Calculated properties

[r2SCAN0] rock-salt europium monotelluride [Fm-3m] (remark: without LO-TO splitting): highest zone-center phonon = 104 cm⁻¹; vs experiment: EuTe (Fm-3m): highest zone-centre phonon = 109.5 cm⁻¹ (film, 5 K, far-infrared transmission)
[LDA] pyrite-type nickel disulphide: elastic constant C33 = 196 GPa, elastic constant C44 = 61.1 GPa, elastic constant C66 = 61.1 GPa
[r2SCAN+D3] ytterbium [Fm-3m]: longitudinal speed of sound = 2.10 km/s, transverse speed of sound = 1.16 km/s, Debye temperature = 103 K; vs experiment: Yb (fcc, Fm-3m): longitudinal speed of sound = 1820 m/s; Yb (phase not stated): Debye temperature = 120 K (low temperature limit)
[r2SCANh] cubic potassium trifluoromanganate: bulk modulus = 73 GPa; vs experiment: bulk modulus = 64.89 GPa (perovskite, single crystal, 298 K, adiabatic, ultrasonic pulse)
[HSE] chalcopyrite cadmium germanium diarsenide: lattice constant a = 5.984 Å, lattice constant c = 11.311 Å; vs experiment: a = 5.943, c = 11.217 Å (tetragonal)
[B3LYP] ZrGeTe4 [Cmc2_1], structure from r2SCAN with the rVV10 vdW correction (remark: it relaxed far from the starting structure): computed band gap = 1.2 eV; vs experiment: band gap = 0.5 eV (photoresponse onset)
[AM05] orthorhombic zinc silicon nitride: formation energy = -0.8 eV per atom
[LAK] dipotassium magnesium dicarbonate [R-3m]: volume = 12 Å³ per atom